DFT results

formula  symmetry  case  theory  result  observed
rhombohedral Ga2BaB2Se7  R32  -  TM  calculated smallest direct gap 1.365 eV  -
triclinic C9H5N  P-1  -  r2SCAN+rVV10  calculated smallest direct gap 3.141 eV  -
orthorhombic SnSe  Pnma  -  DD-RSH-CAM  calculated smallest direct gap 1.219 eV; median of the optical transition energies 3.220 eV  smallest direct gap 1.05 eV (orthorhombic layered Pmcn, 300 K, polarised white-light reflection/transmission)
rhombohedral TlSbF6  R-3  -  MS2  calculated smallest direct gap 4.712 eV  -
triclinic Mo2Na8N4SO3  P1  at 5 GPa  PBEsol  calculated smallest direct gap 2.464 eV  -
tetragonal Zn2SiO4  I-42d  at 7.5 GPa  GLLB-SC  calculated smallest direct gap 5.516 eV  Zn2SiO4 (willemite, R-3) at ambient pressure: band gap 5.4 eV
rhombohedral Na3LaSe3  R-3  -  HSE06  calculated smallest direct gap 3.531 eV; median of the optical transition energies 6.101 eV  -
Bi2SbS2  C2/m  -  HSE06  calculated smallest direct gap 0.786 eV  -
rhombohedral AlBAs2  R3m  -  BEEF-vdW  calculated smallest direct gap 0.541 eV  -
delafossite GaCuO2  -  +1.12% shear strain between [1-100] and [0001]  B3LYP  calculated smallest direct gap 4.098 eV  GaCuO2 (Pna21): optical gap 1.47 eV (at an unstated temperature, by diffuse reflectance, on a powder)
hexagonal MgCa5Se6  P-62m  -  B3LYP  calculated smallest direct gap 3.611 eV  -
monoclinic ZnCdMg4S6  P2/m  -  DD-RSH-CAM  calculated smallest direct gap 3.274 eV  -
B6NP4As  P3m1  -  sX-LDA  calculated smallest direct gap 0.699 eV  -
orthorhombic MnO3Cl  Cmc2_1  -  mBEEF  calculated smallest direct gap 2.243 eV  -
C3H3N7S3  P-1  -  HSE06+D3(BJ)  calculated smallest direct gap 1.766 eV  -
trigonal ZnO  P3m1  -  AK13  calculated smallest direct gap 1.868 eV  ZnO (hexagonal, P63mc): band gap 3.35 eV
Au2CdSiS2Se2  C2  -  DD-PBE0  calculated smallest direct gap 1.510 eV  -
monoclinic Hf2TeSH2Br2  Pm  -  rev-vdW-DF2  calculated smallest direct gap 1.613 eV  -
Na2CdSiS4  I-42m  -  LC-ωPBE  calculated smallest direct gap 8.732 eV  -
orthorhombic ZnCd3S3Se  Amm2  -  HSE06  calculated smallest direct gap 1.881 eV; directionally averaged hole effective mass (harmonic mean) 0.382 mₑ; median of the optical transition energies 6.680 eV  -
triclinic SnSc2TeSe4  P1  -  OFR2  calculated smallest direct gap 1.206 eV  -
rhombohedral Zn3CdMg3O7  R3m  +2.4% biaxial strain in the (0001) plane  r2SCAN  calculated smallest direct gap 1.090 eV  -
Mg2BeCd3Te6  P3m1  -  TASK  calculated smallest direct gap 2.417 eV  -
monoclinic SnMgP2O8  C2/m  +1% biaxial strain in the (010) plane, other dimensions held  mBJ  calculated smallest direct gap 4.878 eV  -
rhombohedral Hg3MgS2Se2  R3m  -  rMGGAC  calculated smallest direct gap 0.721 eV  -
rhombohedral Mg2AsBiO6  R3  -  HSE06  calculated smallest direct gap 4.053 eV; directionally averaged hole effective mass (harmonic mean) 2.109 mₑ  -
trigonal MgGeZnSe3  P3m1  -  r2SCANh  calculated smallest direct gap 1.790 eV  -
rhombohedral SnZnCl6  R-3  +1.5% biaxial strain in the (0001) plane  DSH  calculated smallest direct gap 4.092 eV  -
CdGeI4  C2/m  -  HSE06  calculated smallest direct gap 2.872 eV  -
orthorhombic Sr3SiO  Imma  -0.5% biaxial strain in the (100) plane  r2SCANh  calculated smallest direct gap 0.741 eV  Sr3SiO (Pnma): optical gap 0.84 eV (from a Tauc plot for a direct gap, at room temperature, by diffuse reflectance, on a pressed powder)
monoclinic Mg2PbSeTe2  Cm  -  HSE06  calculated smallest direct gap 2.531 eV  -
ordered Hf0.8Zr0.2Se2  -  nanosheet  GW (G0W0 from PBEsol)  calculated smallest direct gap 2.410 eV  -